TASK predicts that scheelite-type strontium molybdate (structure from r2SCAN relaxation) has a calculated least direct gap of 4.61 eV. OFR2 gives gallium antimonide-I a volume of 28 Å³ per atom. rVV10 gives CdI2-type cobalt bromide an elastic constant C33 of 30.7 GPa, an elastic constant C44 of 7.3 GPa and an elastic constant C66 of 19.6 GPa. PBE0 gives cubic sodium tungstate a lattice constant a of 9.143 Å. As measured, Na2WO4 (Fd-3m) has a = 9.13 Å (298 K, diffraction). DD-RSH-CAM with spin-orbit coupling predicts that In(OH)3 (R-3) (on the r2SCAN structure) has a calculated band gap of 6.8 eV. In experiments on In(OH)3 (Im-3), the band gap is 5.15 eV. HSE06 predicts that RbPb2Br5 (I4/mcm, no. 140) has a calculated band gap of 3.9 eV. Experiment gives RbPb2Br5 (I4/mcm) an optical gap of 3.42 eV (polarized optical absorption edge). HSE06+D3 predicts that Ca2CuO3 (dicalcium cuprate) (Immm, no. 71) has a calculated least direct gap of 3.72 eV. optB86b-vdW gives zinc-blende indium arsenide a longitudinal speed of sound of 3.96 km/s, a transverse speed of sound of 2.14 km/s and a Debye temperature of 230 K. When InAs (F-43m) is measured, the longitudinal speed of sound is 4.28 km/s, the transverse speed of sound is 2.35 km/s and the Debye temperature is 249 K (sphalerite, 0 K). vdW-DF3-opt2 gives wurtzite cadmium sulphide (P63mc, no. 186) an energy of formation of -0.7 eV per atom. When it is measured, the formation enthalpy is -161.9 kJ/mol (greenockite, 298.15 K). B3LYP predicts that rock-salt strontium oxide (Fm-3m, no. 225) has a lattice constant a of 5.203 Å. In the lab, SrO (Fm-3m) shows a = 5.15 Å (rock salt). rVV10 gives RbBiGeS4 (P21/c, no. 14) a calculated band gap of 1.7 eV. Experiment gives RbBiGeS4 (monoclinic) a band gap of 2.23 eV. revTPSS gives hcp Mg (P63/mmc) (remark: without LO-TO splitting) a top optical phonon of 252 cm⁻¹. Experiment gives it a highest zone-centre phonon of 7.23 THz (hcp, 290 K, Γ3+ mode, from force-constant fit to measured phonon data).